Computed values

crystal	symmetry	case	experimental value	theory	remark	result
Ba₂Si₃	Imm2	-	-	DFT (PBE)	-	formation energy -0.26 eV/atom
Ti₂ZnN₂	P4mm	-	-	PET-OMAD-S (machine-learned potential)	-	softest optical mode frequency at q = 0 (negative if unstable) 54.74 cm^-1
InGa₃Te₂Se₂	P3m1	pressure: 4 GPa	-	hybrid DFT (HSE06)	-	calculated bandgap energy 0.81 eV
IrPdGe	P4/nmm	-	-	rSCAN	-	formation energy -0.26 eV/atom
epsilon-CoSi	-	-	highest zone-centre phonon 423.4 cm⁻¹ (B20 cubic, single crystal, 40 K, inelastic neutron scattering)	PET-OMat-S (machine-learned potential)	without LO-TO splitting	highest-frequency Γ mode without LO–TO splitting 427 cm^-1
tetragonal BiOCl	-	-2% axial strain in the [001] direction	unstrained BiOCl (P4/nmm): volume 18.49 Å³/atom (293 K, diffraction)	r2SCAN+D4	-	average volume per atom 18.5 Å3/atom
LiAg₂PS₄	I4̄2m	-	-	DFT (PBEsol)	-	formation energy -0.45 eV/atom
In₂SbBi	P2₁/m	biaxial ε∥ = +0.8%, (001) plane	-	DFT (PBE)	-	D(E) averaged from about 0.2 eV below to about 0.2 eV above EF 0.294 states/eV per atom; ⟨σ∥⟩ (tension positive) 0.304 GPa
ordered Ga₀.₅Al₀.₅P	P4̄m2	-	-	optB88-vdW	-	bulk modulus B0 80 GPa
LuTlPI	R3m	(0001) plane strained biaxially by -3.6%, remaining dimensions unchanged	-	PBE+D3(BJ)	without LO-TO splitting	highest-frequency Γ mode without LO–TO splitting 285 cm^-1
ordered Ga₀.₇₅Al₀.₂₅N	P3m1	-2.25% strain along the [0001] axis, no transverse cell relaxation	Ga0.75Al0.25N (alloy, P63mc): band gap 3.95 eV (film, 106 nm, 300 K, spectroscopic ellipsometry)	HSE06@PBE	-	calculated bandgap energy 3.63 eV
SrTiNi₂Bi₂	R3m	biaxial ε∥ = +1.6%, (0001) plane	-	MACE-MPA-0 (machine-learned potential)	-	average volume per atom 23.7 Å3/atom
PbSnO₃	Pm3̄m	pressure: 5 GPa	PbSnO3 (phase not stated) at ambient pressure: density 8.1 g/cm³	DFT (LDA)	-	length of lattice vector a 3.999 angstrom; density 9.708 g/cc; mean NN distance 2.165 angstrom
NaSn₃	Pm3̄m	-	-	DFT (PBEsol)	-	isotropic shear modulus μ (Hill approximation) 12.89 GPa; isotropic Young's modulus in the Voigt–Reuss–Hill (VRH) scheme 35.25 GPa; elastic stiffness c11 57.31 GPa; elastic stiffness c12 37.73 GPa; elastic stiffness c44 15.50 GPa; Poisson's ratio (Hill) 0.367
Pt₂Al₃	P3̄m1	-	formation enthalpy -475 kJ/mol, or -0.9846 eV/atom (quoted from the de Boer and Pretorius compilations)	DFT (r2SCAN)	-	formation energy -1.10 eV/atom
NbSi3C2Ge2	P3m1	-	-	vdW-DF-cx	-	D(E) averaged from about 0.4 eV below to about 0.4 eV above EF 0.393 states/eV per atom
BaCdMoWO₈	I4̄	-	-	DFT (PBEsol)	doubtful	mh* (harmonic average over directions) 2.063 m_e
ordered AlP₀.₈As₀.₂	Imm2	-1% axial strain in the [100] direction	-	DFT (PBEsol)	-	d_max from As to its first coordination shell 2.448 angstrom; average Poisson strain 0.262 %
HfTi3O8	P-4m2	-	-	hybrid DFT (HSE06)	-	calculated bandgap energy 3.49 eV
CSi₂O₆	C2	-	-	DFT (PBEsol)	-	calculated bandgap energy 6.13 eV
cubic PbTiO₃	-	-	-	GW (G₀W₀@PBE)	-	calculated smallest direct gap 2.839 eV
cubic InP	F4̄3m	+2.4% [110]/[001] shear strain	-	DFT (PBEsol)	-	strain energy Es 1.980 meV/atom; shear stress 1.036 GPa
In2ScAlO4	P-3m1	-	-	revPBE	-	formation energy -2.15 eV/atom
ordered Sn₀.₅Ge₀.₅O₂	P4̄2₁m	-	-	DFT (PBE)	-	calculated smallest direct gap 0.663 eV
RhAl₂	Fm3̄m	with the lattice vectors of PtAl₂	-	WC	-	D(E) averaged from about 0.2 eV below to about 0.2 eV above EF 0.492 states/eV per atom; mean magnitude of the group velocity on the Fermi surface 7.900 10⁵ m/s
TiTaO4	I-4m2	-1.5% uniaxial strain along [100]	-	DFT (PBE)	-	calculated bandgap energy 0.00 eV
HfMo2TiO8	P2/m	+0.5% uniaxial strain along [001]	-	DFT (PBEsol)	-	calculated bandgap energy 0.00 eV
tetragonal BaTiO3	P4mm	-	smallest direct gap 3.05 eV (tetragonal, single crystal, 298 K, from k^2 extrapolation, optical absorption edge)	GW (G₀W₀@PBE)	-	calculated smallest direct gap 3.732 eV
TiNiSi2	P4/mmm	+3% uniaxial strain along [001]	-	WC	-	calculated bandgap energy 0.00 eV
Au₂PdInSn₄	P2/m	-	-	DFT (PBEsol)	-	D(E) averaged from about 0.2 eV below to about 0.2 eV above EF 0.428 states/eV per atom
TaNbW₅Mo	R3m	biaxial ε∥ = -1.6%, (0001) plane	-	DFT (PBEsol)	doubtful	D(E) averaged from about 0.2 eV below to about 0.2 eV above EF 0.389 states/eV per atom
MnCo2NiB2	Cm	-	-	LAK	doubtful	average volume per atom 9.4 Å3/atom